formula, space group, theory, highest zone-centre line's slope with pressure [cm⁻¹ per GPa], highest zone-centre line's Grüneisen parameter, slope with pressure of the highest Raman-active line [cm⁻¹ per GPa], least Grüneisen parameter of a zone-centre line above 50 cm⁻¹, bulk modulus under hydrostatic pressure [GPa], "highest vibration at Γ, without the longitudinal shift [cm⁻¹]", measured
tetragonal MgF2 (magnesium fluoride), I4_1/amd, r2SCAN meta-GGA, 11.06, 1.57, 11.06, 0.06, 75, 531, MgF2 (P42/mnm): highest zone-centre phonon 515 cm⁻¹ (polarized Raman scattering at room temperature)